At the r2SCAN level, Co2PdFe (space group P21/m) (remark: doubtful: it includes the strain energy of another functional's geometry) shows an enthalpy of formation of 0.04 eV/atom. At the PBEsol level, Lu1 O3 Y1 (space group P3m1) shows a volume per atom of 12.7 Å³/atom. At the RPBE level, ordered Pd2Si0.5Ge0.5 (space group P-6m2) (in the unit cell of Co4SiGe) shows a density of states within about 0.2 eV of the Fermi energy of 0.328 states/eV per atom. According to PBE, ordered Zn0.75Cd0.25F2 (space group Pm-3m) (remark: without LO-TO splitting) has a highest optical phonon frequency at Γ of 448 cm^-1. At the PBEsol level, ordered PbSe0.8Te0.2 (space group C2/m) (P = 0.5 GPa) (remark: doubtful: the gap is so narrow that the bands may be inverted) shows an effective mass of electrons of 0.10 m₀. At the PBE level, As4 Dy3 Ni4 (space group Pmmm) shows an enthalpy of formation of -0.90 eV/atom. At the PBEsol level, Ni1 O1 Sr1 Te1 (space group Cmcm) (P = 4 GPa) shows a longest Sr bond length in the first coordination shell of 2.507 Å and a (V − V0)/V0 of -6.918 %. According to PBEsol, cubic CsPbBr3 (remark: without LO-TO splitting) has a highest optical phonon frequency at Γ of 103 cm^-1. At the LDA level, fcc Sn (ε_[111] = -1.2%, uniaxial) (remark: doubtful: the k-mesh, or the interpolation on it, may be too coarse) shows a strain-induced change in total energy of -0.807 meV per atom and a uniaxial tensile stress (negative in compression) of 0.678 GPa. At the PBEsol level, ordered Ga0.75Al0.25As (space group P1) (Cm configuration, 42% heteroatomic pairs) shows a volumetric mass density of 4.835 g/cc and a mean nearest-neighbour distance of 2.459 Å. At the PBEsol+D3(BJ) level, InAl5N6 (space group P3m1) (at 10 GPa) shows a computed electronic band gap of 1.69 eV. At the LDA level, Sc6InN7 (space group Immm) (+4.5% shear strain between [100] and [001]) (remark: doubtful: the gap is so narrow that the bands may be inverted) shows a directionally averaged hole effective mass (harmonic mean) of 0.472 m₀. According to SCAN, Au2 Co1 Ni1 Sn4 (space group C2/m) ((001) in-plane biaxial strain of -3%) has a density of states within about 0.2 eV of the Fermi energy of 0.416 states/eV per atom. According to PBEsol, half-Heusler YNiBi has a cell length a of 6.390 Å, a volumetric mass density of 9.078 g/cc, a mean nearest-neighbour distance of 2.767 Å, a shortest Y–X distance (X in the first shell) of 2.767 Å and a longest Y bond length in the first coordination shell of 2.767 Å. Experimentally, YNiBi (F-43m) has a = 6.408 Å (powder XRD). At the PET-OMat-S (machine-learned potential) level, ordered InP0.75As0.25 (space group Cm) shows a bulk modulus B0 of 55 GPa. According to PBE, Ag3 O4 P1 (space group C2/c) has a volume per atom of 14.5 Å³/atom. Experimentally, Ag3 O4 P1 (P-43n) has a volume of 13.68 Å³/atom (diffraction).